Computed values

monoclinic HfO₈W₂ (C2/c, No. 15) | G₀W₀@r²SCAN | G0W0 onset of fast impact ionisation for electrons: 9.14 eV | calculated G₀W₀ bandgap Eg entering the impact ionisation rates: 5.52 eV | fast impact ionisation onset E_onset for holes (G₀W₀): 17.2 eV | G0W0 electron lifetime at 15 eV above the CBM: 1.35 fs
Bi2Sn2Te5 (P-3m1) | G₀W₀@r²SCAN | G0W0 onset of fast impact ionisation for electrons: 3.26 eV | calculated G₀W₀ bandgap Eg entering the impact ionisation rates: 0.75 eV | fast impact ionisation onset E_onset for holes (G₀W₀): 3.1 eV | G0W0 electron lifetime at 15 eV above the CBM: 0.43 fs
tetragonal MgN₂Ti (I4₁/amd, No. 141) | G₀W₀@r²SCAN | G0W0 onset of fast impact ionisation for electrons: 6.14 eV | calculated G₀W₀ bandgap Eg entering the impact ionisation rates: 0.79 eV | fast impact ionisation onset E_onset for holes (G₀W₀): 4.2 eV | G0W0 electron lifetime at 15 eV above the CBM: 0.81 fs
sillenite Bi₁₂O₂₀Ti | G₀W₀@r²SCAN | G0W0 onset of fast impact ionisation for electrons: 7.16 eV | calculated G₀W₀ bandgap Eg entering the impact ionisation rates: 3.71 eV | fast impact ionisation onset E_onset for holes (G₀W₀): 7.6 eV | G0W0 electron lifetime at 15 eV above the CBM: 0.86 fs; vs expt.: band gap = 3.1 eV (optical absorption edge)
Y2GeCl2 (R-3m) | G₀W₀@r²SCAN | G0W0 onset of fast impact ionisation for electrons: 3.7 eV | calculated G₀W₀ bandgap Eg entering the impact ionisation rates: 0.74 eV | G0W0 electron lifetime at 15 eV above the CBM: 0.48 fs
cubic As₁₂O₂₀Ru (I23, No. 197) | G₀W₀@r²SCAN | G0W0 onset of fast impact ionisation for electrons: 5.29 eV | calculated G₀W₀ bandgap Eg entering the impact ionisation rates: 2.20 eV | fast impact ionisation onset E_onset for holes (G₀W₀): 6.1 eV | G0W0 electron lifetime at 15 eV above the CBM: 0.74 fs